Relaxed structures from a DFT study of Pt on Li's site in LiTaO3 (R3c)

They can include metastable forms and reference structures, such as a clean host or a free molecule. Learned potentials proposed many of the starting structures, and made any amorphous part.

A periodic cell (Li37O114PtTa38, atomic moments summing to 0.9 μB), relaxed in r2SCAN:
190
Lattice="7.706 10.3812 4.6005 12.8434 -1.483 -4.6005 -5.1374 11.8642 -4.6005" pbc="T T T"
O 8.399 8.927 -7.51
O 6.121 10.546 -7.472
O 8.688 11.732 -7.404
Li 5.165 8.876 -6.889
Li 10.302 8.896 -6.829
Li 7.707 13.373 -6.845
Ta 10.284 5.925 -6.166
Ta 2.578 10.384 -6.181
Ta 7.709 10.401 -6.189
Ta 10.279 14.847 -6.157
O 11.78 17.93 -5.254
O 12.2 3.031 -5.227
O 9.287 4.597 -5.21
O 6.799 5.72 -5.213
O 11.93 5.726 -5.216
O 4.507 7.463 -5.229
O 9.635 7.457 -5.216
O 1.567 9.067 -5.219
O 6.717 9.063 -5.219
O 11.842 9.061 -5.223
O -0.949 10.151 -5.203
O 4.217 10.176 -5.213
O 9.351 10.164 -5.208
O 1.921 11.915 -5.225
O 7.065 11.908 -5.198
O 12.192 11.917 -5.222
O 4.147 13.494 -5.217
O 9.282 13.519 -5.203
O 6.789 14.619 -5.217
O 11.925 14.64 -5.202
O 9.606 16.364 -5.211
O 14.275 18.954 -5.136
Li 10.281 2.954 -4.559
Li 2.577 7.417 -4.57
Li 7.711 7.416 -4.567
Li 12.84 7.412 -4.568
Li -0.033 11.871 -4.562
Li 5.143 11.858 -4.558
Li 10.269 11.861 -4.559
Li 7.699 16.308 -4.556
Li 12.847 16.324 -4.561
Ta 10.291 -0.016 -3.876
Ta 7.717 4.448 -3.874
Ta 12.849 4.446 -3.875
Ta 0 8.896 -3.876
Ta 5.15 8.897 -3.887
Ta 10.272 8.902 -3.873
Ta 2.566 13.343 -3.89
Ta 7.71 13.345 -3.869
Ta 12.842 13.343 -3.871
Ta 15.462 17.736 -3.911
Ta 10.265 17.797 -3.868
Ta -2.563 13.42 -3.834
O 8.629 -0.205 -2.922
O 5.773 1.528 -2.91
O 10.925 1.526 -2.919
O 3.58 3.122 -2.907
O 8.716 3.118 -2.917
O 13.857 3.131 -2.913
O 11.204 4.236 -2.916
O 6.071 4.26 -2.924
O 3.216 5.981 -2.922
O 8.363 5.981 -2.918
O 13.487 5.985 -2.926
O 1.008 7.571 -2.925
O 6.148 7.572 -2.923
O 11.275 7.571 -2.921
O -1.64 8.68 -2.906
O 3.498 8.688 -2.929
O 8.629 8.695 -2.916
O 13.751 8.698 -2.934
O 0.638 10.435 -2.923
O 5.786 10.429 -2.919
O 10.923 10.43 -2.916
O 16.056 10.424 -2.925
O -1.576 12.037 -2.911
O 3.574 12.021 -2.922
O 8.71 12.023 -2.913
O 13.843 12.018 -2.921
O 0.928 13.143 -2.918
O 6.062 13.143 -2.909
O 11.194 13.142 -2.916
O 16.333 13.133 -2.918
O -1.868 14.925 -2.905
O 3.223 14.867 -2.921
O 8.358 14.878 -2.916
O 13.494 14.864 -2.911
O 16.413 16.438 -2.898
O 1.003 16.479 -2.92
O 6.144 16.467 -2.92
O 11.289 16.485 -2.919
O 13.821 17.547 -2.904
O 3.484 17.564 -2.946
O 8.619 17.593 -2.915
O 10.928 19.326 -2.923
Li 7.708 1.479 -2.272
Li 0.006 5.933 -2.267
Li 5.139 5.94 -2.266
Li 10.28 5.925 -2.267
Li 15.369 5.912 -2.264
Li 2.566 10.376 -2.286
Li 7.708 10.38 -2.269
Li 12.84 10.382 -2.255
Li 0.022 14.839 -2.252
Li 5.143 14.824 -2.258
Li 10.284 14.834 -2.258
Li 7.711 19.277 -2.257
Li 15.413 14.81 -2.247
Ta 0.013 2.983 -1.573
Ta 5.163 2.978 -1.568
Ta 10.279 2.95 -1.582
Ta 2.57 7.422 -1.584
Ta 7.711 7.411 -1.58
Ta 12.839 7.416 -1.581
Ta 17.84 7.417 -1.639
Ta -0.022 11.873 -1.593
Ta 5.13 11.859 -1.583
Ta 10.28 11.864 -1.573
Ta 15.411 11.858 -1.566
Ta 2.58 16.287 -1.586
Ta 7.716 16.302 -1.571
Ta 12.864 16.311 -1.578
Ta 5.115 20.669 -1.583
O 2.24 0.242 -0.752
O 1.637 2.802 -0.569
O 6.828 2.778 -0.63
O 4.5 4.527 -0.636
O 9.637 4.491 -0.626
O 1.571 6.1 -0.619
O 6.71 6.102 -0.61
O 11.841 6.088 -0.621
O 4.215 7.217 -0.626
O 9.358 7.206 -0.619
O 14.482 7.217 -0.615
O 12.202 8.949 -0.637
O 1.913 8.96 -0.645
O 7.06 8.95 -0.631
O 17.311 8.954 -0.631
O 4.131 10.537 -0.621
O 9.266 10.547 -0.617
O 14.406 10.533 -0.623
O 19.498 10.601 -0.638
O 1.644 11.675 -0.629
O 6.781 11.654 -0.61
O 11.922 11.659 -0.611
O 17.046 11.66 -0.608
O 4.493 13.386 -0.616
O 9.634 13.393 -0.613
O 14.769 13.394 -0.616
O 1.56 14.982 -0.627
O 6.706 14.986 -0.618
O 11.849 14.985 -0.616
O 4.22 16.081 -0.625
O 9.365 16.102 -0.62
O 1.928 17.819 -0.624
O 7.082 17.833 -0.613
O 4.223 19.219 -0.644
O 4.224 1.727 -0.523
Li 2.583 4.482 0.043
Li 7.716 4.456 0.036
Li 5.135 8.893 0.007
Li 10.282 8.9 0.024
Li 7.71 13.348 0.04
Li 12.851 13.344 0.046
Li 2.569 13.356 0.042
Li 15.4 8.905 0.051
Li 5.192 17.706 0.063
Ta 5.126 5.926 0.717
Ta 10.276 5.907 0.708
Ta 2.528 10.418 0.687
Ta 7.691 10.383 0.708
Ta 12.839 10.371 0.729
Ta 5.137 14.816 0.729
Ta 10.293 14.826 0.725
O 3.508 9.041 1.65
O 8.701 9.008 1.625
O 11.199 10.107 1.643
O 3.482 5.742 1.684
O 5.759 7.475 1.664
O 10.922 7.451 1.679
O 13.853 9.051 1.68
O 6.045 10.157 1.684
O 8.359 11.893 1.7
O 6.155 13.504 1.672
O 8.635 14.621 1.679
O 5.785 16.354 1.677
Li 7.667 7.341 2.214
Li 10.316 11.831 2.276
Li 5.142 11.885 2.347
Pt 8.093 9.893 4.114

A periodic cell (Li37O114PtTa38, charge +2, atomic moments summing to 0.9 μB), relaxed in r2SCAN with forces of up to 0.13 eV/Å left:
190
Lattice="7.706 10.3812 4.6005 12.8434 -1.483 -4.6005 -5.1374 11.8642 -4.6005" pbc="T T T"
Pt 7.672 10.373 -8.956
O 8.35 8.977 -7.622
O 8.565 11.657 -7.625
O 6.009 10.545 -7.41
Li 5.095 8.857 -6.855
Li 10.29 8.898 -6.884
Li 7.69 13.366 -6.887
Ta 10.295 5.932 -6.172
Ta 2.553 10.356 -6.168
Ta 10.261 14.834 -6.168
Ta 7.67 10.376 -6.085
O 9.617 7.476 -5.254
O 12.198 2.996 -5.229
O 9.275 4.611 -5.226
O 6.791 5.719 -5.234
O 11.924 5.721 -5.22
O 4.502 7.465 -5.232
O 1.567 9.043 -5.214
O 6.731 9.026 -5.196
O 11.829 9.059 -5.234
O -0.908 10.152 -5.239
O 4.212 10.163 -5.226
O 9.341 10.192 -5.238
O 1.922 11.904 -5.22
O 7.044 11.901 -5.201
O 12.2 11.913 -5.228
O 4.128 13.499 -5.228
O 9.257 13.485 -5.245
O 6.785 14.61 -5.229
O 11.912 14.613 -5.225
O 9.626 16.357 -5.217
O 11.845 17.953 -5.229
Li 10.278 2.969 -4.577
Li 2.57 7.402 -4.566
Li 12.843 7.413 -4.571
Li 0.017 11.833 -4.581
Li 5.114 11.86 -4.552
Li 10.281 11.868 -4.558
Li 7.702 16.308 -4.569
Li 12.808 16.295 -4.579
Li 7.713 7.385 -4.546
Ta 10.177 0.028 -3.882
Ta 7.725 4.447 -3.892
Ta 12.844 4.435 -3.871
Ta -0.009 8.89 -3.873
Ta 5.111 8.886 -3.858
Ta 10.28 8.882 -3.875
Ta 2.558 13.324 -3.893
Ta 12.834 13.349 -3.884
Ta -2.463 13.381 -3.944
Ta 7.713 13.366 -3.86
Ta 15.392 17.666 -3.945
Ta 10.271 17.798 -3.873
O 8.579 -0.175 -2.929
O 5.777 1.533 -2.931
O 10.918 1.516 -2.941
O 3.57 3.122 -2.921
O 8.709 3.116 -2.93
O 13.85 3.111 -2.927
O 6.057 4.25 -2.933
O 11.192 4.226 -2.93
O 3.21 5.98 -2.926
O 8.348 5.976 -2.93
O 13.484 5.97 -2.929
O 0.996 7.571 -2.918
O 6.131 7.572 -2.916
O 11.274 7.563 -2.931
O -1.666 8.686 -2.933
O 3.474 8.686 -2.918
O 8.625 8.685 -2.933
O 13.756 8.684 -2.935
O 0.63 10.431 -2.928
O 5.774 10.425 -2.929
O 10.911 10.423 -2.935
O 16.056 10.421 -2.928
O -1.588 12.027 -2.927
O 3.567 12.025 -2.925
O 8.71 12.026 -2.927
O 13.849 12.02 -2.928
O 0.909 13.139 -2.933
O 6.062 13.138 -2.922
O 11.198 13.139 -2.925
O 16.333 13.133 -2.926
O -1.921 14.867 -2.924
O 3.214 14.873 -2.928
O 8.364 14.884 -2.922
O 13.493 14.884 -2.936
O 1.003 16.47 -2.928
O 6.146 16.462 -2.927
O 11.287 16.478 -2.927
O 16.397 16.46 -2.929
O 3.492 17.585 -2.929
O 8.629 17.586 -2.921
O 13.773 17.6 -2.938
O 10.914 19.338 -2.93
Li 7.682 1.497 -2.254
Li -0.006 5.937 -2.274
Li 5.132 5.939 -2.265
Li 10.271 5.92 -2.275
Li 15.392 5.911 -2.274
Li 2.56 10.378 -2.275
Li 7.704 10.377 -2.265
Li 12.834 10.373 -2.275
Li 0.006 14.833 -2.255
Li 5.145 14.82 -2.268
Li 10.282 14.829 -2.27
Li 15.408 14.804 -2.254
Li 7.72 19.263 -2.272
Ta 0.039 3.006 -1.632
Ta 5.17 3.001 -1.617
Ta 10.275 2.952 -1.584
Ta 2.556 7.403 -1.571
Ta 7.706 7.41 -1.58
Ta 12.847 7.406 -1.581
Ta 17.901 7.419 -1.64
Ta -0.011 11.864 -1.585
Ta 5.138 11.86 -1.578
Ta 10.274 11.857 -1.58
Ta 15.393 11.86 -1.602
Ta 2.585 16.266 -1.623
Ta 7.705 16.313 -1.571
Ta 12.851 16.312 -1.585
Ta 5.172 20.706 -1.633
O 2.029 0.062 -0.702
O 19.57 10.483 -0.662
O 1.896 17.854 -0.652
O 1.652 20.616 -0.656
O 4.167 1.644 -0.615
O 1.659 2.758 -0.64
O 6.79 2.759 -0.633
O 4.491 4.494 -0.626
O 9.627 4.484 -0.629
O 1.553 6.079 -0.626
O 6.696 6.093 -0.62
O 11.839 6.078 -0.635
O 4.206 7.204 -0.615
O 9.354 7.197 -0.626
O 14.496 7.195 -0.632
O 1.918 8.946 -0.629
O 7.066 8.942 -0.627
O 12.208 8.938 -0.635
O 17.331 8.943 -0.621
O 4.125 10.539 -0.626
O 9.268 10.54 -0.628
O 14.419 10.531 -0.63
O 6.782 11.649 -0.627
O 11.928 11.646 -0.635
O 1.643 11.665 -0.628
O 17.075 11.65 -0.634
O 4.496 13.398 -0.627
O 9.639 13.394 -0.623
O 14.776 13.387 -0.628
O 1.565 14.997 -0.628
O 6.705 14.987 -0.617
O 11.851 14.987 -0.624
O 4.208 16.111 -0.622
O 9.359 16.101 -0.625
O 7.063 17.84 -0.622
O 4.124 19.436 -0.635
Li 7.701 4.45 0.018
Li 2.566 4.462 0.033
Li 5.138 8.896 0.002
Li 10.277 8.893 0.001
Li 15.388 8.878 0.032
Li 7.709 13.335 0.007
Li 12.85 13.331 0.016
Li 2.572 13.355 0.024
Li 5.155 17.786 0.026
Ta 5.131 5.925 0.719
Ta 10.275 5.902 0.7
Ta 2.541 10.403 0.693
Ta 7.704 10.372 0.717
Ta 12.853 10.374 0.71
Ta 5.135 14.826 0.719
Ta 10.302 14.831 0.702
O 11.202 10.15 1.648
O 3.484 5.711 1.68
O 10.941 7.443 1.657
O 5.774 7.463 1.687
O 8.713 9.048 1.665
O 3.55 9.052 1.673
O 13.846 9.05 1.68
O 6.045 10.169 1.662
O 8.352 11.91 1.664
O 6.142 13.505 1.687
O 8.629 14.625 1.672
O 5.772 16.364 1.677
Li 7.712 7.421 2.253
Li 10.272 11.827 2.283
Li 5.152 11.851 2.315

A periodic cell (Li37O114PtTa38, charge +4, atomic moments summing to 0.9 μB), relaxed in r2SCAN with forces of up to 0.17 eV/Å left:
190
Lattice="7.706 10.3812 4.6005 12.8434 -1.483 -4.6005 -5.1374 11.8642 -4.6005" pbc="T T T"
O 8.383 8.902 -7.462
O 6.067 10.528 -7.452
O 8.63 11.703 -7.474
Li 5.092 8.887 -6.867
Li 10.296 8.866 -6.869
Li 7.713 13.38 -6.876
Ta 7.699 10.377 -6.27
Ta 10.274 5.912 -6.166
Ta 2.532 10.363 -6.155
Ta 10.274 14.845 -6.162
O 12.155 3.003 -5.206
O 9.263 4.594 -5.222
O 6.787 5.716 -5.228
O 11.926 5.711 -5.225
O 9.639 7.446 -5.218
O 4.503 7.46 -5.242
O 1.546 9.037 -5.219
O 6.716 9.099 -5.166
O 11.822 9.062 -5.244
O -0.908 10.208 -5.202
O 4.187 10.159 -5.221
O 9.293 10.167 -5.161
O 1.909 11.906 -5.217
O 7.085 11.863 -5.161
O 12.197 11.909 -5.225
O 4.122 13.495 -5.23
O 9.268 13.519 -5.222
O 6.775 14.599 -5.246
O 11.924 14.613 -5.225
O 9.625 16.364 -5.214
O 11.861 17.911 -5.194
Li 7.706 7.425 -4.669
Li 5.139 11.845 -4.667
Li 10.257 11.857 -4.67
Li 10.246 2.938 -4.58
Li 2.567 7.41 -4.579
Li 12.835 7.411 -4.586
Li -0.003 11.893 -4.562
Li 7.695 16.301 -4.582
Li 12.864 16.278 -4.57
Ta 7.684 4.402 -3.904
Ta 12.846 4.455 -3.864
Ta -0.001 8.871 -3.856
Ta 5.121 8.883 -3.892
Ta 10.283 8.888 -3.892
Ta 12.889 13.343 -3.909
Ta -2.594 13.389 -3.862
Ta 2.538 13.377 -3.904
Ta 7.697 13.354 -3.894
Ta 10.247 17.794 -3.855
Ta 15.467 17.798 -3.874
Ta 10.202 -0.058 -3.842
Li 7.703 10.377 -3.356
O 10.92 1.498 -2.953
O 8.589 -0.196 -2.914
O 5.76 1.52 -2.918
O 3.566 3.124 -2.938
O 8.703 3.099 -2.939
O 13.858 3.128 -2.932
O 6.048 4.225 -2.924
O 11.195 4.226 -2.922
O 8.359 5.945 -2.914
O 3.207 5.968 -2.942
O 13.494 5.976 -2.926
O 0.999 7.558 -2.923
O 6.13 7.564 -2.92
O 11.293 7.571 -2.924
O -1.654 8.669 -2.927
O 3.475 8.669 -2.925
O 8.628 8.674 -2.925
O 13.777 8.676 -2.934
O 0.629 10.42 -2.923
O 5.764 10.426 -2.93
O 10.927 10.424 -2.925
O 16.037 10.43 -2.946
O -1.594 12.024 -2.945
O 3.536 12.018 -2.914
O 8.715 12.033 -2.925
O 13.854 12.022 -2.916
O 0.898 13.141 -2.941
O 6.051 13.145 -2.919
O 16.343 13.124 -2.912
O 11.21 13.165 -2.918
O -1.922 14.873 -2.925
O 3.203 14.876 -2.923
O 8.331 14.891 -2.926
O 13.498 14.883 -2.945
O 1.002 16.474 -2.916
O 6.132 16.483 -2.93
O 11.275 16.478 -2.918
O 16.411 16.461 -2.926
O 3.483 17.575 -2.935
O 8.61 17.595 -2.921
O 13.777 17.601 -2.942
O 10.9 19.337 -2.935
Li 7.669 1.482 -2.259
Li 5.13 5.927 -2.266
Li 10.312 5.913 -2.329
Li 15.351 5.899 -2.289
Li -0.012 6.028 -2.281
Li 2.529 10.343 -2.327
Li 12.848 10.361 -2.269
Li 0.001 14.838 -2.273
Li 5.136 14.831 -2.269
Li 15.422 14.812 -2.277
Li 10.257 14.873 -2.349
Li 7.749 19.237 -2.289
Ta 0.062 3.167 -1.687
Ta 7.724 7.329 -1.665
Ta 5.051 11.876 -1.669
Ta 10.34 11.922 -1.674
Ta 10.273 2.922 -1.617
Ta 5.104 2.962 -1.588
Ta 17.847 7.339 -1.618
Ta 2.565 7.39 -1.586
Ta 12.854 7.406 -1.589
Ta 15.422 11.833 -1.584
Ta -0.032 11.87 -1.611
Ta 2.578 16.329 -1.582
Ta 7.69 16.319 -1.583
Ta 12.882 16.343 -1.628
Ta 5.253 20.652 -1.629
O 1.797 0.009 -0.656
O 4.065 1.625 -0.66
O 17.11 11.597 -0.665
O 1.933 17.884 -0.651
O 6.762 2.747 -0.626
O 1.6 2.76 -0.612
O 4.483 4.482 -0.609
O 9.62 4.479 -0.642
O 1.54 6.068 -0.644
O 6.694 6.089 -0.628
O 11.83 6.096 -0.628
O 4.203 7.172 -0.63
O 9.327 7.229 -0.608
O 14.516 7.185 -0.647
O 1.935 8.934 -0.63
O 6.978 8.9 -0.609
O 12.232 8.944 -0.635
O 17.357 8.928 -0.623
O 19.681 10.405 -0.611
O 4.173 10.538 -0.604
O 9.361 10.479 -0.623
O 14.419 10.534 -0.606
O 11.923 11.647 -0.63
O 1.641 11.653 -0.645
O 6.792 11.747 -0.624
O 4.499 13.384 -0.621
O 9.618 13.355 -0.608
O 14.776 13.372 -0.622
O 1.572 14.991 -0.623
O 6.685 15.006 -0.624
O 11.86 14.978 -0.648
O 4.209 16.095 -0.606
O 9.35 16.092 -0.642
O 7.051 17.865 -0.64
O 4.152 19.445 -0.616
O 1.668 20.651 -0.636
Li 7.701 13.447 -0.178
Li 5.046 8.823 -0.106
Li 10.382 8.837 -0.121
Li 7.674 4.438 0.019
Li 15.371 8.868 0.042
Li 12.868 13.309 0.018
Li 2.579 13.353 0.02
Li 2.563 4.474 0.064
Li 5.15 17.772 0.053
Ta 7.72 10.382 0.254
Ta 10.371 14.843 0.625
Ta 5.133 5.912 0.719
Ta 10.242 5.861 0.653
Ta 2.527 10.413 0.654
Ta 12.844 10.375 0.718
Ta 5.127 14.824 0.721
O 8.637 14.641 1.64
O 3.487 5.727 1.681
O 5.771 7.48 1.675
O 10.88 7.464 1.653
O 13.828 9.044 1.682
O 3.598 9.081 1.663
O 11.17 10.145 1.67
O 6.158 13.474 1.695
O 5.784 16.344 1.681
O 8.544 9.118 1.812
O 6.184 10.262 1.807
O 8.382 11.784 1.788
Li 5.044 11.914 2.246
Li 7.664 7.336 2.297
Li 10.36 11.858 2.286
Pt 7.699 10.4 3.081

A periodic cell (Li37O114PtTa38, charge +5, atomic moments summing to 1.8 μB), relaxed in r2SCAN with forces of up to 0.10 eV/Å left:
190
Lattice="7.706 10.3812 4.6005 12.8434 -1.483 -4.6005 -5.1374 11.8642 -4.6005" pbc="T T T"
O 8.381 8.922 -7.482
O 6.059 10.532 -7.452
O 8.632 11.722 -7.468
Li 10.283 8.878 -6.88
Li 7.71 13.375 -6.858
Li 5.087 8.902 -6.85
Ta 7.685 10.386 -6.26
Ta 10.277 5.925 -6.148
Ta 2.49 10.345 -6.141
Ta 10.271 14.868 -6.14
O 12.151 2.997 -5.188
O 9.251 4.598 -5.218
O 6.78 5.718 -5.222
O 11.92 5.711 -5.204
O 9.623 7.447 -5.199
O 4.498 7.467 -5.243
O 6.712 9.103 -5.171
O 11.812 9.071 -5.234
O -0.936 10.236 -5.153
O 4.172 10.162 -5.222
O 9.295 10.171 -5.167
O 1.895 11.908 -5.211
O 7.082 11.88 -5.172
O 12.191 11.924 -5.222
O 4.112 13.497 -5.225
O 9.268 13.535 -5.21
O 6.768 14.606 -5.24
O 11.92 14.638 -5.209
O 9.617 16.389 -5.213
O 11.851 17.929 -5.192
O 1.568 9.037 -5.149
Li 5.13 11.838 -4.656
Li 10.248 11.87 -4.662
Li 10.233 2.943 -4.591
Li 2.561 7.411 -4.566
Li 7.689 7.428 -4.644
Li 12.821 7.42 -4.648
Li -0.022 11.904 -4.564
Li 7.693 16.302 -4.582
Li 12.876 16.29 -4.562
Ta 7.677 4.396 -3.904
Ta 12.846 4.451 -3.851
Ta -0.018 8.882 -3.869
Ta 5.101 8.896 -3.897
Ta 10.265 8.906 -3.896
Ta 2.525 13.378 -3.9
Ta 7.694 13.375 -3.883
Ta 12.881 13.352 -3.904
Ta 15.465 17.795 -3.863
Ta 10.178 -0.065 -3.834
Ta -2.577 13.44 -3.823
Ta 10.26 17.794 -3.84
Li 7.687 10.385 -3.292
Li 7.712 19.269 -3.309
O 10.92 1.5 -2.953
O 8.578 -0.197 -2.908
O 5.75 1.53 -2.902
O 3.567 3.147 -2.942
O 8.699 3.098 -2.94
O 13.863 3.124 -2.927
O 6.043 4.231 -2.909
O 11.196 4.23 -2.91
O 8.35 5.95 -2.921
O 3.191 5.981 -2.939
O 13.503 5.973 -2.913
O 0.986 7.579 -2.901
O 6.124 7.572 -2.927
O 11.276 7.574 -2.919
O -1.663 8.67 -2.899
O 3.475 8.674 -2.909
O 8.621 8.684 -2.912
O 13.769 8.698 -2.921
O 0.606 10.429 -2.904
O 5.753 10.434 -2.931
O 10.925 10.424 -2.914
O 16.027 10.433 -2.932
O -1.609 12.042 -2.939
O 3.525 12.022 -2.909
O 8.708 12.034 -2.923
O 13.849 12.034 -2.913
O 0.888 13.149 -2.933
O 6.047 13.146 -2.912
O 16.336 13.124 -2.908
O 11.202 13.172 -2.911
O -1.9 14.906 -2.908
O 3.192 14.884 -2.921
O 8.319 14.897 -2.914
O 13.497 14.895 -2.943
O 0.997 16.492 -2.912
O 6.121 16.485 -2.933
O 11.272 16.476 -2.914
O 16.41 16.469 -2.924
O 3.48 17.586 -2.93
O 8.604 17.599 -2.921
O 13.772 17.611 -2.948
O 10.891 19.343 -2.92
Li 10.281 5.909 -2.377
Li 2.508 10.344 -2.359
Li 5.112 5.945 -2.274
Li 15.349 5.892 -2.28
Li -0.02 6.043 -2.29
Li 12.852 10.4 -2.286
Li 5.136 14.834 -2.264
Li 15.421 14.816 -2.276
Li 10.238 14.888 -2.346
Li 7.656 1.474 -2.245
Li 0.018 14.853 -2.25
Ta 0.032 3.175 -1.691
Ta 7.705 7.321 -1.676
Ta 5.04 11.884 -1.667
Ta 10.321 11.933 -1.679
Ta 5.313 20.583 -1.691
Ta 10.275 2.888 -1.635
Ta 5.091 2.98 -1.583
Ta 17.826 7.346 -1.633
Ta 2.543 7.399 -1.583
Ta 12.844 7.418 -1.638
Ta 15.419 11.845 -1.582
Ta -0.042 11.875 -1.611
Ta 2.572 16.336 -1.585
Ta 12.881 16.345 -1.621
Ta 7.663 16.37 -1.574
O 4.025 1.631 -0.666
O 9.598 4.465 -0.657
O 17.102 11.603 -0.658
O 11.849 14.99 -0.65
O 1.941 17.91 -0.657
O 1.699 -0.031 -0.599
O 1.591 2.722 -0.627
O 6.744 2.748 -0.618
O 4.467 4.488 -0.592
O 1.528 6.069 -0.639
O 6.679 6.091 -0.627
O 11.846 6.121 -0.591
O 4.188 7.174 -0.625
O 9.315 7.214 -0.617
O 14.457 7.204 -0.584
O 1.924 8.943 -0.614
O 6.965 8.896 -0.612
O 12.226 8.898 -0.563
O 17.353 8.941 -0.628
O 19.69 10.398 -0.596
O 4.163 10.544 -0.593
O 9.351 10.478 -0.626
O 14.393 10.551 -0.603
O 11.904 11.644 -0.623
O 1.63 11.671 -0.633
O 6.785 11.742 -0.616
O 4.492 13.388 -0.617
O 9.61 13.356 -0.598
O 14.759 13.379 -0.617
O 1.559 15.007 -0.624
O 6.669 15.019 -0.626
O 4.196 16.105 -0.593
O 9.329 16.102 -0.636
O 7.008 17.842 -0.573
O 4.149 19.476 -0.623
O 1.669 20.688 -0.64
Li 10.348 8.821 -0.214
Li 7.69 13.461 -0.224
Li 5.032 8.826 -0.148
Li 7.637 4.429 0.02
Li 15.358 8.891 0.048
Li 12.847 13.332 0.016
Li 2.571 13.377 0.024
Li 2.554 4.501 0.063
Li 5.133 17.779 0.09
Ta 7.71 10.37 0.246
Ta 10.206 5.81 0.607
Ta 2.519 10.435 0.645
Ta 10.356 14.864 0.62
Ta 5.121 5.926 0.72
Ta 12.832 10.413 0.714
Ta 5.124 14.838 0.716
O 10.91 7.439 1.617
O 3.481 5.744 1.694
O 5.766 7.499 1.679
O 3.58 9.089 1.676
O 13.82 9.063 1.672
O 11.151 10.172 1.718
O 6.151 13.47 1.701
O 8.629 14.638 1.651
O 5.771 16.342 1.702
O 8.56 9.11 1.811
O 6.207 10.276 1.827
O 8.364 11.764 1.811
Li 10.371 11.921 2.242
Li 7.661 7.337 2.301
Li 5.029 11.92 2.252
Pt 7.72 10.383 3.091
